Computed values

monoclinic CuAgHgSnSe2Te2 [C2], (010)-plane biaxial strain: -0.8%; GGA-PBEsol; volume: 28.2 Å³ per atom
tetragonal Y4ZnSi3 [P4/mmm]; GGA-PBEsol; volume: 21.0 Å³ per atom
Mg3CdGe8 [R-3m]; vdW-DF2; volume: 24.5 Å³ per atom
rhombohedral SrNiCuZn [R3m]; HSE06; volume: 20.4 Å³ per atom
platinum (Pt); EAM (force field); volume: 15.1 Å³ per atom [measured: volume = 15.09 Å³/atom (diffraction)]
AlB3N4 [P-4m2], +2.4% biaxial strain in the (001) plane; GFN1-xTB (tight binding); volume: 7.4 Å³ per atom
cubic NaCaCdP [F-43m]; LDA; volume: 21.2 Å³ per atom
orthorhombic TiV2Si6 [C222]; GGA-PBEsol; volume: 12.9 Å³ per atom
monoclinic InGaBSb3 [Cc]; LDA; volume: 25.4 Å³ per atom
Rb3I2Cl [Cmcm]; GGA-PBEsol; volume: 43.8 Å³ per atom
tetragonal SnGe2SiS8 [P-4]; optB88-vdW; volume: 24.3 Å³ per atom
cubic ScCo4Zn [F-43m], +3% uniaxial deformation along [111]; GGA-PBEsol; volume: 12.5 Å³ per atom